First-principles data

formula	space group	system	theory	remark	result	experiment
MoWS₄	C2/m, No. 12	2D sheet, 1L	DFT-LDA	-	conduction band minimum below the vacuum level 4.3 eV	-
SnGeTe₂	Cm, No. 8	-	PET-OMat-S (machine-learned potential)	-	volume 31 Å^3/atom	-
ScNbGa₂Sb₂	Pm, No. 6	-	DFT (PBE)	-	calculated electronic band gap 0.0 eV	-
matlockite (PbFCl)	-	neutral F vacancy defect, supercell of 24 atoms	DFT-LDA	doubtful	calculated electronic gap between occupied and empty levels 0.000 eV	-
NiB	-	(001) film, about 9 Å thick	DFT (PBEsol)	-	unit-cell parameter a 2.891 Å; cell parameter along the b axis 7.310 Å; average nearest-neighbor distance 1.929 Å; height difference Δz between the highest and lowest atoms 7.344 Å	-
Ga4SbP3	P-43m	-	MACE-MPA-0 (machine-learned potential)	-	ΔEf -0.3 eV/atom	-
(100)-oriented Ag₂AlGaAs₂I₂ surface	C2, No. 5	d_slab = 15.3 Å	DFT (r2SCAN)	doubtful: it includes the strain energy of another functional's geometry	surface energy γ 0.5 J/m²	-
Ti₂CN	P4/mmm, No. 123	-	DFT (PBEsol)	-	mass per unit volume 5.282 g/cm3; average nearest-neighbor distance 2.121 Å; mean interatomic distance between nitrogen and its 6 nearest neighbouring atoms 2.123 Å; mean interatomic distance between carbon and its 6 nearest neighbouring atoms 2.123 Å	-
Pb2Sn2I7Br	-	sheet	HSEsol	-	calculated electronic band gap 2.7 eV	-
wurtzite ZnSe	P63mc	-	PET-MAD-S 1.6 (machine-learned potential)	-	volume 23 Å^3/atom	volume = 22.39 Å³/atom (diffraction)
TaVC	P3m1	(11-20) surface, 7.6 Å film	DFT (r2SCAN)	-	vacuum work function 3.6 eV	-
ZrTi₂PdSi₄	Pm, No. 6	Au substituting for Pd, 1 out of 4	PET-OMat-S (machine-learned potential)	-	substitution energy E_sub 1.3 eV	-
ilmenite NiTiO3	R-3	-	HSE03	not the ground state	calculated electronic band gap 3.5 eV	-
Fe2O3	R-3c	(0001) surface, 8.9 Å film	DFT (PBE)	-	vacuum work function 4.0 eV	work function = 4.5 eV (α, single crystal, (0001) face, ion-bombarded surface)
BaSrZrSnO₆	I4̄, No. 82	-	DFT (r2SCAN)	doubtful: the cell and its end members may not have kept one structure	ΔH_mix relative to Sr₂ZrSnO₆ (I4/m) and Ba₂ZrSnO₆ (I4/m) 10.18 meV atom⁻¹	-
Zn3SeS2	Imm2	-	PET-OMAD-S+D3(BJ) (machine-learned potential)	-	ΔEf -0.8 eV/atom	-
AlAs	-	(110) film, about 14 Å thick, with N for the outermost As	revPBE+D3	-	calculated electronic band gap 0.0 eV	-
La₂ScTiO₆	I4/m, No. 87	-	DFT (PBE)	-	volume 13 Å^3/atom	-
KLaTi2O6	I-42m	(100) surface, 5.5 Å film	DFT (PBEsol)	-	conduction band minimum below the vacuum level 2.0 eV	-
MgO	-	Sb substituting for Mg, 1 out of 16	SevenNet-0 (machine-learned potential)	-	substitution energy E_sub 7.9 eV	-
TiNb2CN2	I4mm	(110) surface, 8.8 Å film	rev-vdW-DF2	-	DOS near EF (about ±0.2 eV) 0.499 states/eV per atom	-
PbSnS₂	Amm2, No. 38	2D sheet, 1L	rVV10	doubtful	IP 4.2 eV	-
D022 TiAl₃	I4/mmm, No. 139	Nb substituting for Ti, 1 out of 9	DFT (r2SCAN)	-	substitution energy E_sub -0.2 eV	-
MnZn₄Se₅	R3m, No. 160	-	DFT (PBE)	-	magnetization M 0.5 μB per atom	-